| formula | space group | case | method | result | lab value |
|---|---|---|---|---|---|
| ceria (CeO2) | Fm-3m | +2.4% uniaxial strain along [110] | PBEsol | average volume per atom 13.2 Å3/atom | unstrained CeO2 (Fm-3m): volume = 13.19 Å³/atom (295 K, diffraction) |
| WSe₃ | Pm-3m | +2.4% (001) biaxial strain, out-of-plane dimension fixed | r2SCAN | average in-plane stress (tensile positive) 4.095 GPa | - |
| WMo₂Ta₃B₆ | C2 | - | r2SCAN | mean density of states in a window of roughly ±0.4 eV centred on E_F 0.330 states/eV per atom | - |
| SrAgI6 | P-1 | - | PET-OMAD-S (machine-learned potential) | compression modulus 9 GPa | - |
| In₃Pd₂ | P-3m1 | uniaxially strained by +2% along [11-20] | r2SCAN | lowest q = 0 optical phonon frequency ν_opt (minus sign if imaginary) 87.79 1/cm | - |
| CuInGeS4 | I-4 | +1% biaxial strain in the (100) plane | r2SCAN | static dielectric constant κ 9.5 | - |
| PdAu2In4 | R-3m | - | PET-OMat-S (machine-learned potential) | C44 25.87 GPa; Voigt-Reuss-Hill Poisson ratio ν_VRH 0.397 | - |
| Al₅P₂As₂Sb | Imm2 | under 6 GPa pressure | revTPSS | computed lowest direct bandgap 0.879 eV | - |
| CoTlCl₃ | P6₃/mmc | (10-10) biaxial strain, ε = -1.6% | LDA+U | mean density of states in a window of roughly ±0.2 eV centred on E_F 0.461 states/eV per atom; spin polarisation near the Fermi level -99.99 %; highest spin magnetic moment among all atomic sites 2.522 μ_B | - |
| NbAlCa₂O₆ | I4/m | - | r2SCAN | static dielectric constant κ 28.6 | NbAlCa2O6 (P21/c): static permittivity = 30 (dielectric resonator) |
| Sn₂Si₇C | R3m | +1.5% (0001) biaxial strain, out-of-plane dimension fixed | PBEsol | mean density of states in a window of roughly ±0.2 eV centred on E_F 0.112 states/eV per atom; strain energy E_s 5.472 meV atom⁻¹; average in-plane stress (tensile positive) 2.772 GPa | - |
| MoO2I2 | C2/c | at 4 GPa | r2SCAN+rVV10 | lattice constant a 16.41 angstrom; unit cell dimension b 3.845 angstrom; unit cell dimension c 7.364 angstrom; density ρ 5.600 g/cm3; average nearest-neighbor distance ⟨d_NN⟩ 2.140 angstrom; d_max from O to its first coordination shell 1.864 angstrom | - |
| GaBP2 | P-4m2 | - | EV93 | CBM effective mass 0.27 m0 | - |
| NbLa₂NaO₆ | R3 | - | evGW0@PBEsol | computed energy band gap 6.21 eV | - |
| K₂TeO₄ | I4/mmm | - | r2SCAN | computed lowest direct bandgap 2.693 eV | - |
| Fe₂LaSiP | I4mm | - | HSE06 | C33 141.2 GPa; C44 106.8 GPa; Voigt-Reuss-Hill Poisson ratio ν_VRH 0.190; polycrystalline longitudinal sound velocity 6.289 km s⁻¹; transverse sound velocity v_t of the polycrystalline aggregate 3.892 km s⁻¹; θ_D from the mean sound velocity 512.5 K | - |